First-principles data

optPBE-vdW gives a film with its surfaces parallel to the (110) planes of WTiO<sub>4</sub> (about 7 Å thick ({100} on the underlying tetragonal axes), with Se for the outermost O) a theoretical smallest direct gap of 0.276 eV.
HISS gives the (11-20) surface plane of rhombohedral RhAl<sub>3</sub>S<sub>6</sub> in R-3 (9.0 Å film) a theoretical smallest direct gap of 1.987 eV.
HSE gives the (010) surface plane of orthorhombic Sc<sub>2</sub>InN<sub>3</sub> in Pmmn (6.8 Å film) a theoretical smallest direct gap of 2.571 eV.
HSE predicts that the (001) surface plane of monoclinic CdAs<sub>2</sub> in P2<sub>1</sub>/c (8.2 Å film) (remark: doubtful: the cells may differ in a second way, such as a distortion that only some of them made, so their differences needn't come from the stated change) has a theoretical smallest direct gap of 1.051 eV.
HSE12 gives rhombohedral ZnIn<sub>2</sub>S<sub>4</sub> in R3m a theoretical smallest direct gap of 1.398 eV. When ZnIn2S4 (hexagonal, P63mc) is measured, the band gap is 2.4 eV (powder, UV-vis diffuse reflectance).
PBEsol+D3(BJ) predicts that monoclinic ordered GaSe<sub>0.5</sub>S<sub>0.5</sub> in Cm has a theoretical smallest direct gap of 1.231 eV.
r²SCAN+rVV10 gives monoclinic TlAu<sub>3</sub>O<sub>6</sub> in C2/m a theoretical smallest direct gap of 1.557 eV.
HSEsol gives K2HgCl4 in C2/m a theoretical smallest direct gap of 4.077 eV.
HISS+SOC gives the (100) surface plane of tetragonal BaBiS<sub>2</sub>F in P4/nmm (4.2 Å film) a theoretical smallest direct gap of 2.467 eV.
r²SCAN predicts that the (10-10) surface of RbAgF2 in R-3m (7.1 Å film) has a theoretical smallest direct gap of 2.387 eV.
HSE predicts that the (100) surface plane of matlockite-type BaFCl (10.9 Å film) has a theoretical smallest direct gap of 6.008 eV.
HSE predicts that the (100) surface of LiMgCl2Br in P21/m (12.5 Å film) has a theoretical smallest direct gap of 5.919 eV.
HISS predicts that a sheet of PdPS in Pbcn (1 layer) has a theoretical smallest direct gap of 2.861 eV. In experiments on bulk PdPS (Pbcn), the band gap is 1.4 eV (single crystal, 300 to 450 K, thermal gap, twice the activation energy, resistivity vs temperature).
HSE gives the (11-20) surface plane of rhombohedral CaHgBr<sub>2</sub> in R-3m (18.7 Å film) (remark: doubtful: the result may owe much to the strain of another method's geometry) a theoretical smallest direct gap of 2.073 eV.
HSE06+D3(BJ) predicts that Sc2Bi2Sb2Te9 in Cm has a theoretical smallest direct gap of 1.163 eV.
HSE gives the (10-10) surface of InGa3Al2N6 in P31m (9.6 Å film) a theoretical smallest direct gap of 3.131 eV.
HSE gives the (11-20) surface of Al4N2PAs in P3m1 (3.5 Å film) a theoretical smallest direct gap of 3.474 eV.
HISS+SOC gives orthorhombic Lu<sub>2</sub>ZrO<sub>5</sub> in Cmcm a theoretical smallest direct gap of 6.670 eV.
sX-LDA predicts that the (010) surface plane of orthorhombic Sc<sub>2</sub>In<sub>2</sub>GaN<sub>5</sub> in Immm (6.8 Å film) has a theoretical smallest direct gap of 1.388 eV.
HSE predicts that orthorhombic SrAg<sub>2</sub>GeS<sub>4</sub> in Pmn2<sub>1</sub> has a theoretical smallest direct gap of 2.649 eV.
GGA-PBEsol predicts that the (010) surface plane of monoclinic K<sub>2</sub>Li<sub>2</sub>ThS<sub>4</sub> in C2/m (4.1 Å film) has a theoretical smallest direct gap of 2.677 eV.
HSE predicts that the (010) surface of SrCaZnP2 in Cmc21 (8.0 Å film) has a theoretical smallest direct gap of 1.121 eV.
HSE predicts that rhombohedral CdIn<sub>4</sub>P<sub>4</sub>Se in R3m has a theoretical smallest direct gap of 1.239 eV.
GGA-PBEsol gives the (010) surface of YTaN2O in Pmc21 (6.1 Å film) a theoretical smallest direct gap of 1.941 eV. In the lab, bulk YTaN2O (alloy, Pnma) shows a band gap of 2.1 eV (diffuse reflectance).